Calculated properties

Q: What does HSE06 hybrid DFT give for BaY2ZnO5 (Pnma)?
A: The calculated minimum vertical gap between the valence and conduction bands is 4.71 eV.

Q: What does HSE06 hybrid DFT give for α-SrCN2 (Pnma)?
A: The calculated minimum vertical gap between the valence and conduction bands is 5.48 eV.

Q: What does HSE06 hybrid DFT give for hexagonal BaAl<sub>2</sub>O<sub>4</sub> (P6<sub>3</sub>)?
A: The calculated minimum vertical gap between the valence and conduction bands is 5.90 eV.
In the lab, it shows an optical gap of 6.5 eV (roughly, at 10 K, by ultraviolet excitation spectroscopy, on a powder).

Task: estimate the HSE06 hybrid DFT result for HgAs2 (P-3m1).
Answer: calculated minimum vertical gap between the valence and conduction bands 1.43 eV

Q: What does HSE06 hybrid DFT give for InO (I4/mmm)?
A: The calculated minimum vertical gap between the valence and conduction bands is 1.63 eV, the mass density is 5.98 g/cc and the energy relative to competing phases is -7 meV per atom.

Task: estimate the r²SCAN+U result for FeAs2O6 (P-31m).
Answer: calculated minimum vertical gap between the valence and conduction bands 1.87 eV and calculated E<sub>g</sub> (with SOC) 1.87 eV

Task: estimate the HSE06 hybrid DFT result for SiSe (Pnma).
Answer: calculated minimum vertical gap between the valence and conduction bands 0.84 eV

Q: What does r²SCAN+U+rVV10 give for Mn2V3O8 (Pca21)?
A: The calculated minimum vertical gap between the valence and conduction bands is 0.66 eV.

Task: estimate the HSE06 hybrid DFT result for BiTa<sub>7</sub>O<sub>19</sub> (P-6c2).
Answer: calculated minimum vertical gap between the valence and conduction bands 4.53 eV

Task: estimate the r²SCAN+U result for CaFeO2 (R-3m).
Answer: calculated minimum vertical gap between the valence and conduction bands 2.96 eV

Q: What does HSE06 hybrid DFT give for SrAlF<sub>5</sub> (P2<sub>1</sub>/c)?
A: The calculated minimum vertical gap between the valence and conduction bands is 9.94 eV and the calculated E<sub>g</sub> (with SOC) is 9.92 eV.

Q: What does r²SCANh give for scheelite SrWO<sub>4</sub> (I4<sub>1</sub>/a)?
A: The calculated minimum vertical gap between the valence and conduction bands is 5.90 eV, the calculated E<sub>g</sub> (with SOC) is 5.86 eV, the mass density is 6.36 g/cc and the energy relative to competing phases is -109 meV per atom.
In experiments on it, the density is 6.372 g/cm³ (tetragonal, X-ray).